* SrPdIn [Pnma], (001) surface, 12.7 Å film: PBEsol γ_surf 0.93 J/m²
* Ba2BiTaO6 [C2/m], Ni substituting for Bi, 1 in 4: r2SCAN substitutional energy 1.00 eV
* Ti₄SbN₂S(112̄0) [P6̄m2, #187], d_slab = 7.9 Å: HSEsol E_vac − E_F 3.88 eV
* Nb₄VC₅ [C2/m, #12]: PBEsol (remark: without LO-TO splitting) highest Γ-point phonon frequency 675 1/cm
* AgTe₃I [Pmna, #53], arsenic dopant on a tellurium site (As_Te) (3-fold site), substituted fraction x = 1/24: PBEsol substitutional energy 0.59 eV
* Ti₃Ta₂C₄ [C2/m, #12]: HSE06 DOS near E_F (about ±0.2 eV) 0.245 states/eV per atom
* CsCl-type RuSi, manganese dopant on a ruthenium site (Mn_Ru), substituted fraction x = 1/16: r²SCAN+rVV10 DOS near E_F (about ±0.4 eV) 0.132 states/eV per atom
* ZrTiO₄(100) [P4̄2₁m, #113], d_slab = 4.7 Å: LDA theoretical energy gap 3.58 eV [measured: bulk ZrTiO4 (alloy, Pbcn): band gap = 3.65 eV (diffuse reflectance at room temperature)]
* Nb₃Mo₃SnGe [R3, #146], indium dopant on a tin site (In_Sn), substituted fraction x = 1/4: r2SCAN substitutional energy 0.57 eV
* ScTe [P63/mmc], Cd substituting for Sc, 1 in 16: HSE06 DOS near E_F (about ±0.4 eV) 0.486 states/eV per atom
* MgY2Zn3 [P-3m1], Sr substituting for Y (site 3 of 3), 1 in 12: r²SCAN+D3(BJ)-ATM substitutional energy 0.91 eV
* Sc2RuNi [Fm-3m], neutral Ni-on-Ru antisite, 32-atom cell: HSE06 DOS near E_F (about ±0.4 eV) 0.383 states/eV per atom
* Ba2Au5Ge3 [P-4m2], neutral Ba vacancy, 30-atom cell, from the pure elements: PET-MAD-S 1.6 (machine-learned potential) formation enthalpy 3.97 eV
* Rb2O [R-3m], (11-20) surface, 6.3 Å film: HSE06 (remark: doubtful: the cells may differ in a second way, such as a distortion that only some of them made, so their differences needn't come from the stated change) conduction band minimum below the vacuum level 1.29 eV
* Mn4Co8Al2SnSi [C2/m]: PBEsol ρ 8.077 g cm⁻³, mean nearest-neighbour distance 2.400 Å, length of lattice vector a 13.31 Å, b 4.003 Å, c-axis lattice parameter 6.981 Å, lattice angle β of the conventional cell 99.64 °
* Au₄ZnGe(010) [Fddd, #70], d_slab = 11.3 Å: HSE06 DOS near E_F (about ±0.2 eV) 0.317 states/eV per atom
* ScRuNiSi2 [I-4m2], (100) surface, 5.8 Å film: optPBE-vdW DOS near E_F (about ±0.2 eV) 0.611 states/eV per atom
* BaAg₂Al [P6₃/mmc, #194], gold dopant on a silver site (Au_Ag), substituted fraction x = 1/16: r²SCAN+SOC DOS near E_F (about ±0.4 eV) 0.509 states/eV per atom
* Ni₄Al, film with its surfaces parallel to the (001) planes, about 7 Å thick, with indium in place of the outermost aluminum: r2SCAN (remark: doubtful: the cells may be in different spin or electronic states, so their differences needn't come from the stated change) net magnetization 0.40 Bohr magnetons per atom
* MoSeTe [P6₃mc, #186]: r²SCAN+rVV10 length of lattice vector a 3.426 Å, c-axis lattice parameter 13.61 Å
* HfZrTi₆Ge₄ [Amm2, #38]: r2SCAN formation energy per atom -0.69 eV per atom
* RhNiCuZn(110) [F4̄3m, #216], d_slab = 6.1 Å: r²SCAN+rVV10 γ_surf 2.13 J/m²
* MgHf₂Pd₉ [P4/mmm, #123], neutral antisite palladium on the hafnium sublattice (Pd_Hf), calculated in a cell of 24 atoms: r2SCAN mean outward displacement of first-shell atoms from the defect site -0.001 Å, maximum host-atom displacement Δr_max 0.079 Å
* K₂H₂SSe [P1̄, #2]: PBEsol+SOC hole effective mass (harmonic mean over directions) 0.919 m_0
* Y₆SbTe₃S₂ [C2/m, #12], neutral yttrium vacancy (V_Y) (site 1 of 2), calculated in a cell of 36 atoms: HSE06 DOS near E_F (about ±0.4 eV) 0.323 states/eV per atom
* PdAgZn₂(110) [Fm3̄m, #225], d_slab = 6.5 Å: r2SCAN mean nearest-neighbour distance 2.625 Å, geometric slab thickness excluding atomic radii 4.465 Å, minimum atomic pair distance r_min 2.561 Å
* TaIr₇ [Fm3̄m, #225], neutral interstitial hydrogen atom (Hᵢ), calculated in a cell of 32 atoms: OFR2 DOS near E_F (about ±0.4 eV) 0.724 states/eV per atom
* Nb₂PtGa₃(101̄0) [P6₃/mmc, #194], d_slab = 4.5 Å: HSE06 theoretical energy gap 0.00 eV
* Au₄Cu₄In [I4/m, #87]: HSE06 theoretical energy gap 0.00 eV
* SrAgTeF(100) [P4/nmm, #129], d_slab = 8.6 Å: r2SCAN ionisation energy 3.35 eV
* Sb₆S₄Te₅ [Cm, #8]: HSE06+D3(BJ) (remark: doubtful: it includes the strain energy of another functional's geometry) formation energy per atom -0.16 eV per atom
* GdSeO₃Cl(010) [Pnma, #62], d_slab = 3.5 Å: BEEF-vdW max. atomic spin moment m_s 6.745 μ_B